According to PBEsol, tetragonal CaPt$_2$P$_2$ (space group I4/mmm, no. 139) has a volume per atom of 17 Å3/atom.
According to PBEsol, rhombohedral silver cobalt oxide (AgCoO$_2$) (space group R$\bar{3}$m, no. 166) has a volume per atom of 10 Å3/atom.
According to LDA, tetragonal ScAlSb$_2$ (space group P4/mmm, no. 123) has a volume per atom of 24 Å3/atom.
At the LDA level, orthorhombic ordered Sn$_{0.4}$Si$_{0.6}$ (space group Imm2, no. 44) shows a volume per atom of 24 Å3/atom.
At the PET-OMat-S (machine-learned potential) level, tetragonal Li$_2$Cu$_2$MoS$_4$ (space group I$\bar{4}$2m, no. 121) shows a volume per atom of 18 Å3/atom.
According to SevenNet-l3i5 (machine-learned potential), monoclinic Fe$_2$PtPdNi$_8$ (space group Pm, no. 6) (-1.5% [001] uniaxial strain) has a volume per atom of 12 Å3/atom.
According to PBE, tetragonal KLaRu$_2$O$_6$ (space group P4/mmm, no. 123) has a volume per atom of 12 Å3/atom.
At the PET-OMat-S (machine-learned potential) level, hexagonal ordered Ge$_{1.5}$Si$_{1.5}$N$_4$ (space group P$\bar{6}$, no. 174) (+1% [0001] uniaxial strain) shows a volume per atom of 12 Å3/atom.
According to MACE-MPA-0 (machine-learned potential), tetragonal Sr$_2$BiTaO$_6$ (space group P4/mmm, no. 123) has a volume per atom of 16 Å3/atom.
According to PBE+D3(BJ), hexagonal MoVS$_4$ (space group P$\bar{6}$m2, no. 187) ((0001) in-plane biaxial strain of +1.5%) has a volume per atom of 17 Å3/atom.
According to PBEsol, cubic MnFeTi$_4$O$_8$ (space group F$\bar{4}$3m, no. 216) ((001) in-plane biaxial strain of -2%) has a volume per atom of 11 Å3/atom.
At the PET-OMAD-S (machine-learned potential) level, InAl3P4 (space group R3m) shows a volume per atom of 22 Å3/atom.
According to PBE, monoclinic Nb$_2$Se$_3$ (space group P2$_1$/m, no. 11) (-1.2% [100] uniaxial strain) has a volume per atom of 20 Å3/atom. Experiment gives unstrained Nb2Se3 (P21/m) a volume of 20.02 Å³/atom (diffraction).
At the MACE-MPA-0 (machine-learned potential) level, tetragonal Sr$_2$TiSnO$_6$ (space group P4/mmm, no. 123) shows a volume per atom of 13 Å3/atom.
According to PBE, monoclinic ordered YSc$_{0.5}$Al$_{0.5}$N$_2$ (space group P2/m, no. 10) (at 6 GPa) has a volume per atom of 12 Å3/atom.
According to PBE+D3, In2Ga3N5 (space group C2) has a volume per atom of 13 Å3/atom.
At the SevenNet-l3i5 (machine-learned potential) level, CuInO3 (space group R3m) (-1.6% uniaxial strain along [0001]) shows a volume per atom of 12 Å3/atom.
According to rev-vdW-DF2, 1T-tantalum diselenide (at 2 GPa) has a volume per atom of 21 Å3/atom. In experiments on TaSe2 (P63/mmc) at ambient pressure, the volume is 21.75 Å³/atom (diffraction).
At the PBEsol+D3 level, 1T-SnSSe shows a volume per atom of 23 Å3/atom.
At the rVV10 level, wurtzite gallium phosphide (space group P6$_3$mc, no. 186) (+1.2% [11$\bar{2}$0] uniaxial strain) shows a volume per atom of 21 Å3/atom. Experimentally, unstrained GaP (F-43m) has a volume of 20.24 Å³/atom (diffraction).
According to r2SCAN, orthorhombic germania (GeO$_2$) (space group C222$_1$, no. 20) has a volume per atom of 16 Å3/atom. When GeO2 (P42/mnm) is measured, the volume is 9.23 Å³/atom (diffraction).
At the EAM (force field) level, PtNiCo3 (space group P3m1) shows a volume per atom of 13 Å3/atom.
According to PET-OMat-S+D3(BJ) (machine-learned potential), trigonal magnesium sulfide (MgS) (space group P3m1, no. 156) ((0001) in-plane biaxial strain of -1%) has a volume per atom of 22 Å3/atom. Measurements on unstrained MgS (Fm-3m) find a volume of 17.61 Å³/atom (diffraction).
At the PET-MAD-S 1.6+D3(BJ) (machine-learned potential) level, InGa2Al2N5 (space group Cm) shows a volume per atom of 12 Å3/atom.
According to PBE, orthorhombic GeZr$_3$O$_8$ (space group Pmm2, no. 25) has a volume per atom of 12 Å3/atom. When GeZr3O8 (I-42m) is measured, the volume is 10.91 Å³/atom (diffraction).
At the PBEsol level, trigonal ordered Sc$_{0.25}$In$_{0.25}$Al$_{0.5}$N (space group P3m1, no. 156) (at 3 GPa) shows a volume per atom of 12 Å3/atom.
At the MACE-MPA-0 (machine-learned potential) level, NbHfBa2O6 (space group P4/mmm, no. 123) shows a volume per atom of 15 Å3/atom.
According to LDA, rhombohedral TlInP$_2$ (space group R3m, no. 160) ((11$\bar{2}$0) in-plane biaxial strain of +2%) has a volume per atom of 27 Å3/atom.
According to MACE-MPA-0 (machine-learned potential), trigonal SnSi$_5$C$_6$ (space group P3m1, no. 156) ((0001) in-plane biaxial strain of +1.2%) has a volume per atom of 12 Å3/atom.
According to EAM (force field), cubic Ni$_3$Al$_7$ (space group Im$\bar{3}$m, no. 229) has a volume per atom of 17 Å3/atom.
At the PET-MAD-S 1.6+D3(BJ) (machine-learned potential) level, Sr2SeSO2 (space group Cc, no. 9) shows a volume per atom of 21 Å3/atom.
At the PBE level, orthorhombic ordered Sn$_{0.75}$Ge$_{0.25}$O$_2$ (space group Pmmm, no. 47) shows a volume per atom of 12 Å3/atom.